crystal & space group & system & theory & result & experiment \\
\hline
Ga5As4Sb & Imm2 & - & PBEsol & a-axis lattice constant 4.073 angstrom; lattice parameter b 20.34 angstrom; lattice parameter c 5.739 angstrom; density ρ 5.378 g/cm3; mean nearest-neighbor separation 2.467 angstrom; shortest As nearest-neighbour distance 2.449 angstrom & - \\
WTeMo2O12 & I4mm & - & PBE & a-axis lattice constant 7.606 angstrom; lattice parameter c 7.769 angstrom; density ρ 5.137 g/cm3; mean nearest-neighbor separation 1.864 angstrom; shortest Te nearest-neighbour distance 1.915 angstrom; distance from Te to its farthest first-shell neighbor 1.965 angstrom & - \\
hcp Cu & - & +2% isotropic strain within the (0001) plane & PBEsol & a-axis lattice constant 2.564 angstrom; lattice parameter c 4.088 angstrom; density ρ 9.067 g/cm3; mean nearest-neighbor separation 2.524 angstrom; shortest Cu nearest-neighbour distance 2.524 angstrom; distance from Cu to its farthest first-shell neighbor 2.564 angstrom & unstrained Cu (phase not stated): density 8.96 g/cm³ (cubic) \\
W$_{2}$Mo$_{2}$SeTe$_{7}$ & Pm & - & rev-vdW-DF2 & a-axis lattice constant 6.070 angstrom; lattice parameter b 3.508 angstrom; lattice parameter c 14.01 angstrom; density ρ 8.530 g/cm3; mean nearest-neighbor separation 2.686 angstrom; β angle of the conventional unit cell 90.07 degrees & - \\
ZnSiO3 & Imm2 & -1.2% biaxial strain in the (100) plane & PBEsol & a-axis lattice constant 2.769 angstrom; lattice parameter b 10.73 angstrom; lattice parameter c 5.798 angstrom; density ρ 5.455 g/cm3; mean nearest-neighbor separation 1.817 angstrom; shortest O nearest-neighbour distance 1.752 angstrom & unstrained ZnSiO3 (amorphous): density 3.86 g/cm³ (glass) \\
ScBiSb$_{2}$Se$_{2}$Te$_{4}$ & - & isolated sheet, uniaxial Δa/a$_{0}$ = +3%, with a the shortest lattice vector & PBE & a-axis lattice constant 4.315 angstrom; lattice parameter b 7.352 angstrom; mean nearest-neighbor separation 2.858 angstrom; vertical distance between the top and bottom atoms 7.054 angstrom; shortest Se nearest-neighbour distance 2.703 angstrom; distance from Se to its farthest first-shell neighbor 3.366 angstrom & - \\
Hg$_{3}$As$_{2}$ & Pn$\bar{3}$m & - & PBE & a-axis lattice constant 6.580 angstrom; density ρ 8.762 g/cm3; mean nearest-neighbor separation 2.849 angstrom & - \\
yavapaiite-type BaGeP$_{2}$O$_{8}$ & C2/m & -2% [100] uniaxial strain & PBEsol & a-axis lattice constant 7.832 angstrom; lattice parameter b 5.123 angstrom; lattice parameter c 7.737 angstrom; density ρ 4.298 g/cm3; mean nearest-neighbor separation 1.665 angstrom; shortest P nearest-neighbour distance 1.521 angstrom & - \\
RuCoNiAl$_{6}$ & P$\bar{3}$m1 & +2% isotropic strain within the (0001) plane & PBEsol & a-axis lattice constant 4.100 angstrom; lattice parameter c 19.34 angstrom; density ρ 4.488 g/cm3; mean nearest-neighbor separation 2.437 angstrom; shortest Ru nearest-neighbour distance 2.495 angstrom; distance from Ru to its farthest first-shell neighbor 2.530 angstrom & - \\
D022 TiAl3 & I4/mmm & -1.5% biaxial strain in the (001) plane & PBEsol & a-axis lattice constant 3.763 angstrom; lattice parameter c 8.607 angstrom; density ρ 3.509 g/cm3; mean nearest-neighbor separation 2.661 angstrom; shortest Al nearest-neighbour distance 2.661 angstrom; distance from Al to its farthest first-shell neighbor 2.858 angstrom & unstrained TiAl3 (DO22, I4/mmm): a = 3.854, c = 8.584 Å (powder diffraction); unstrained TiAl3 (I4/mmm): density 3.4 g/cm³ \\
ordered Mg$_{0.5}$Cd$_{0.5}$S$_{0.25}$Se$_{0.25}$Te$_{0.5}$ & Pmm2 & +0.5% biaxial strain parallel to (001) & r²SCAN & a-axis lattice constant 4.418 angstrom; lattice parameter b 8.882 angstrom; lattice parameter c 6.091 angstrom; density ρ 4.444 g/cm3; mean nearest-neighbor separation 2.614 angstrom; shortest Mg nearest-neighbour distance 2.505 angstrom & - \\
PNbO4 & Cmmm & - & PBEsol & a-axis lattice constant 6.507 angstrom; lattice parameter b 6.535 angstrom; lattice parameter c 2.662 angstrom; density ρ 5.513 g/cm3; mean nearest-neighbor separation 1.763 angstrom & - \\
GeS & R3m & - & rev-vdW-DF2 & a-axis lattice constant 3.798 angstrom; lattice parameter c 9.823 angstrom; density ρ 4.251 g/cm3; mean nearest-neighbor separation 2.559 angstrom; shortest Ge nearest-neighbour distance 2.559 angstrom; distance from Ge to its farthest first-shell neighbor 2.559 angstrom & GeS (amorphous): density 3.31 g/cm³ \\
AuGaSeTe & P3m1 & at p = 2 GPa & PBE & a-axis lattice constant 4.311 angstrom; lattice parameter c 6.910 angstrom; density ρ 7.066 g/cm3; mean nearest-neighbor separation 2.520 angstrom; ⟨d$_{NN}$⟩ (Ga site, 4-fold coordination) 2.657 angstrom & - \\
NaCl-type CaSe & - & +2.4% [111] uniaxial strain & PBEsol & a-axis lattice constant 5.898 angstrom; density ρ 3.856 g/cm3; mean nearest-neighbor separation 2.949 angstrom; shortest Ca nearest-neighbour distance 2.949 angstrom; distance from Ca to its farthest first-shell neighbor 2.949 angstrom; mean lateral strain ε$_{lat}$ -0.637 % & CaSe (Fm-3m): a = 5.91 Å (host lattice for dilute Eu2+ doping); unstrained CaSe (Fm-3m): density 3.82 g/cm³ \\
BiSbSeTe$_{2}$ & - & isolated sheet, +1.5% in-plane uniaxial strain perpendicular to the shortest lattice vector & r²SCAN & a-axis lattice constant 4.247 angstrom; lattice parameter b 7.510 angstrom; mean nearest-neighbor separation 3.009 angstrom; vertical distance between the top and bottom atoms 7.139 angstrom; shortest Sb nearest-neighbour distance 2.969 angstrom; distance from Sb to its farthest first-shell neighbor 3.097 angstrom & - \\
TaSiC2 & P3m1 & +0.75% uniaxial strain along [0001] & PBE & a-axis lattice constant 3.212 angstrom; lattice parameter c 16.78 angstrom; density ρ 7.744 g/cm3; mean nearest-neighbor separation 1.972 angstrom; shortest Si nearest-neighbour distance 1.925 angstrom; distance from Si to its farthest first-shell neighbor 1.983 angstrom & - \\
KLaTi$_{2}$O$_{6}$ & Pmm2 & +2.4% [001] uniaxial strain & PBE & a-axis lattice constant 3.912 angstrom; lattice parameter b 7.817 angstrom; lattice parameter c 4.097 angstrom; density ρ 4.900 g/cm3; mean nearest-neighbor separation 2.053 angstrom; shortest Ti nearest-neighbour distance 1.834 angstrom & - \\
Sn$_{6}$S$_{5}$Se & Amm2 & -2% isotropic strain within the (001) plane & rev-vdW-DF2 & a-axis lattice constant 12.16 angstrom; lattice parameter b 4.032 angstrom; lattice parameter c 11.69 angstrom; density ρ 5.514 g/cm3; mean nearest-neighbor separation 2.646 angstrom; shortest Sn nearest-neighbour distance 2.621 angstrom & - \\
TiGe$_{2}$O$_{6}$ & C2 & - & PBEsol & a-axis lattice constant 9.505 angstrom; lattice parameter b 4.976 angstrom; lattice parameter c 5.767 angstrom; density ρ 3.522 g/cm3; mean nearest-neighbor separation 1.753 angstrom; β angle of the conventional unit cell 91.48 degrees & - \\
NbWS$_{2}$Se$_{2}$ & - & isolated sheet & PBEsol & a-axis lattice constant 3.287 angstrom; lattice parameter b 5.704 angstrom; mean nearest-neighbor separation 2.461 angstrom; vertical distance between the top and bottom atoms 3.380 angstrom; shortest Se nearest-neighbour distance 2.539 angstrom; distance from Se to its farthest first-shell neighbor 2.563 angstrom & - \\
Ni$_{2}$SbVO$_{6}$ & R3 & - & PBE+U & a-axis lattice constant 5.179 angstrom; lattice parameter c 13.99 angstrom & - \\
rutile-type IrO$_{2}$ & - & -2% [110] uniaxial strain & r²SCAN & a-axis lattice constant 4.444 angstrom; lattice parameter c 3.182 angstrom; density ρ 11.86 g/cm3; mean nearest-neighbor separation 1.946 angstrom; shortest Ir nearest-neighbour distance 1.928 angstrom; distance from Ir to its farthest first-shell neighbor 1.999 angstrom & unstrained IrO2 (P42/mnm): a = 4.505, c = 3.159 Å (diffraction), density 11.7 g/cm³ \\
wurtzite BeTe & - & - & PBE & a-axis lattice constant 3.991 angstrom; lattice parameter c 6.587 angstrom; density ρ 4.994 g/cm3; mean nearest-neighbor separation 2.450 angstrom; shortest Te nearest-neighbour distance 2.450 angstrom; distance from Te to its farthest first-shell neighbor 2.461 angstrom & BeTe (zincblende, F-43m): density 5.09 g/cm³ (calculated (X-ray) density) \\
FeB4 & Pnnm & at 2.5 GPa & PBEsol & a-axis lattice constant 4.462 angstrom; lattice parameter b 5.266 angstrom; lattice parameter c 2.983 angstrom; density ρ 4.695 g/cm3; mean nearest-neighbor separation 1.757 angstrom; shortest Fe nearest-neighbour distance 1.989 angstrom & FeB4 (orthorhombic Pnnm): a = 4.579, b = 5.298, c = 2.999 Å (single crystal X-ray diffraction, on the paper's own axes) \\
ordered In$_{0.25}$Ga$_{0.75}$Se & P3m1 & - & PBE+D3(BJ) & a-axis lattice constant 3.836 angstrom; lattice parameter c 16.07 angstrom; density ρ 5.189 g/cm3; mean nearest-neighbor separation 2.517 angstrom; shortest Ga nearest-neighbour distance 2.453 angstrom; distance from Ga to its farthest first-shell neighbor 2.613 angstrom & - \\
Zr$_{2}$Mo$_{2}$C$_{3}$Si & P6$_{3}$mc & -3% [0001] uniaxial strain & r²SCAN & a-axis lattice constant 3.236 angstrom; lattice parameter c 22.46 angstrom; density ρ 7.151 g/cm3; mean nearest-neighbor separation 2.258 angstrom; shortest Si nearest-neighbour distance 2.543 angstrom; distance from Si to its farthest first-shell neighbor 2.766 angstrom & - \\
K2PtC2 & P-3m1 & - & r²SCAN & a-axis lattice constant 5.134 angstrom; lattice parameter c 5.198 angstrom; density ρ 4.161 g/cm3; mean nearest-neighbor separation 2.103 angstrom & a = 5.123 Å (298 K, neutron powder diffraction) \\
AlSb & R$\bar{3}$m & at p = 2 GPa & r²SCAN & a-axis lattice constant 3.219 angstrom; lattice parameter c 14.62 angstrom; density ρ 5.647 g/cm3; mean nearest-neighbor separation 3.064 angstrom & AlSb (zinc blende, F-43m) at ambient pressure: density 4.24 g/cm³ \\
Ni4SiGe3 & Pm & +0.8% biaxial strain in the (010) plane & PBE & a-axis lattice constant 5.397 angstrom; lattice parameter b 3.410 angstrom; lattice parameter c 5.847 angstrom; density ρ 7.418 g/cm3; mean nearest-neighbor separation 2.344 angstrom; shortest Si nearest-neighbour distance 2.285 angstrom & - \\
alpha′-CoFe & - & - & PBEsol & a-axis lattice constant 2.799 angstrom; density ρ 8.692 g/cm3; mean nearest-neighbor separation 2.424 angstrom & a = 2.856 Å (wairauite), density 8.23 g/cm³ (wairauite, calculated from X-ray cell) \\
B$_{13}$N$_{2}$ & R$\bar{3}$m & - & r²SCAN & a-axis lattice constant 5.482 angstrom; lattice parameter c 12.38 angstrom; density ρ 2.605 g/cm3; mean nearest-neighbor separation 1.598 angstrom; shortest N nearest-neighbour distance 1.418 angstrom; distance from N to its farthest first-shell neighbor 1.569 angstrom & a = 5.454, c = 12.254 Å (rhombohedral, boron carbide type, hexagonal setting, powder X-ray diffraction), density 2.666 g/cm³ \\